compound	space group	system	theory	remark	result	experiment
Ir₄Ni (100)	I4/m	11.9 Å film	r2SCAN meta-GGA	-	nearest-neighbor distance averaged over all atoms 2.616 Å; film thickness t from the outermost nuclear positions 11.12 Å; shortest interatomic distance d_min 2.580 Å	-
In₃Al₂P₅	Cm	-	HSE06 hybrid DFT	-	shortest interatomic distance d_min 2.362 Å	-
CaZnGe	P6₃/mmc	Al-on-Zn substitution (Al_Zn), 1 in 8	DFT (PBEsol)	-	N(E) within ~0.4 eV of E_F 0.319 states/eV per atom	-
scheelite-type KTcO₄	I4₁/a	-	DFT (PBEsol)	-	heat of formation -1.76 eV per atom	formation enthalpy -1022 kJ/mol, or -1.766 eV/atom (assessed cycle from measured solution and combustion enthalpies)
La₂IrPd (110)	Fm-3m	10.1 Å film	r2SCAN meta-GGA	doubtful	N(E) within ~0.2 eV of E_F 0.569 states/eV per atom	-
Ag₃MnP₂O₈	P-1	neutral native O interstitial (Oᵢ), 42-atom cell	DD-r²SCANH	doubtful: the run may have ended in a false, metastable or unconverged electronic or spin state	cell spin magnetic moment 14 Bohr magnetons	-
La₃Co₂Sn₇	P2/m	neutral Sn vacancy defect (Vac_Sn) (site 1 of 4), 24-atom cell, from the pure elements	DFT (PBEsol)	-	formation energy 1.51 eV	-
Pd₄Au₅ (100)	I4/mmm	8.5 Å film	r2SCAN meta-GGA	-	nearest-neighbor distance averaged over all atoms 2.772 Å; film thickness t from the outermost nuclear positions 7.085 Å; shortest interatomic distance d_min 2.758 Å	-
MgBe₂Zn₂S₅ (11-20)	R3m	7.3 Å film	HSE06 hybrid DFT	-	calculated E_gap 4.16 eV	-
Cd3Zn3STe5	P1	neutral Cd vacancy (site 1 of 3), 24-atom cell, from the pure elements	DFT (PBEsol)	-	formation energy 2.27 eV	-
La₂Rh₃Ni	R-3m	Co-on-Rh substitution (Co_Rh), 1 in 12	HISS	-	N(E) within ~0.4 eV of E_F 0.454 states/eV per atom	-
Cd₂AlBiO₆	R3	neutral Bi vacancy defect (Vac_Bi), 40-atom cell	GW (G0W0@HSE06)	doubtful	calculated largest gap near E_F 1.334 eV; calculated energy gap between occupied and unoccupied states 1.334 eV	-
Ba₆S₅	C2/m	-	r2SCAN meta-GGA	-	lattice parameter a 7.880 Å; lattice parameter b 13.64 Å; c 7.879 Å; D_calc 4.094 g cm⁻³; nearest-neighbor distance averaged over all atoms 3.184 Å; lattice parameter β (conventional cell) 109.5 deg	-
Y₃Cu₄Si₂ (110)	C2/m	7.6 Å film	r2SCAN meta-GGA	-	N(E) within ~0.2 eV of E_F 0.584 states/eV per atom	-
MgAl₂O₄	Cmcm	Ti-on-Al substitution (Ti_Al), 1 in 12	DFT (PBEsol)	doubtful	calculated largest gap near E_F 3.382 eV	-
Mn₂VCo₆Ge₃	Immm	-	r2SCAN meta-GGA	-	net spin moment 1.08 μ_B/atom	-